Calculated properties

Compound; Space group; Method; Result; lab value
Sr3Si2O7; I4/mmm; DFT (PBE); magnetic moment 0.0 μB/atom; -
RbGeCl3; P21/m; r²SCAN+rVV10; volume 30 Å³/atom; volume 30.86 Å³/atom (diffraction)
V2B2O5; P-1; r²SCAN+U; computed band gap 2.6 eV; -
ZrAlBO5; C2/c; DFT (PBE); volume 9 Å³/atom; -
Au2CuCs3Sb2; C2/m; r2SCAN meta-GGA; formation energy -0.5 eV/atom; -
RbSb2O5F; Cm; r²SCAN+rVV10; volume 17 Å³/atom; -
KIr2Ge2; P4/mmm; r2SCAN meta-GGA; magnetic moment 0.0 μB/atom; -
CaAs2O6; P-31m; r²SCAN+rVV10; bulk modulus 138 GPa; -